## MoCsSe2 [Immm]
DFT (r2SCAN) results
formation enthalpy: -0.84 eV/atom

## RhBaSbF [P4/nmm]
DFT (r2SCAN) results
remark: the magnetic order is undecided
largest atomic magnetic moment: 0.28 μ_B
magnetization: 0.04 T
Fermi-level spin polarization magnitude: 5 %
lowest energy among non-FM spin configurations, referenced to FM: 0.0 meV per magnetic atom

## Pb3FeAs8O24 [P2/m]
r2SCAN+U results
formation enthalpy: -1.47 eV/atom

## FeBaO2F [Pma2]
DFT (r2SCAN) results
largest atomic magnetic moment: 3.69 μ_B
magnetization: 0.00 T
lowest energy among non-FM spin configurations, referenced to FM: -307 meV per magnetic atom
expt.: FeBaO2F (6H hexagonal perovskite, P63/mmc): ordered moment = 3.65 μB (for Fe, 300 K, neutron powder diffraction)

## SiO2 [P-421m]
DFT (r2SCAN) results
magnetic moment: 0.00 μ_B/atom

## Sr3P2S8 [P-3]
DFT (r2SCAN) results
average volume per atom: 24.0 Å³/atom

## Cs4IrO4 [C2/m]
r2SCAN+rVV10 results
magnetic moment: 0.00 μ_B/atom

## RuAgCa3O6 [C2]
DFT (r2SCAN) results
magnetic moment: 0.00 μ_B/atom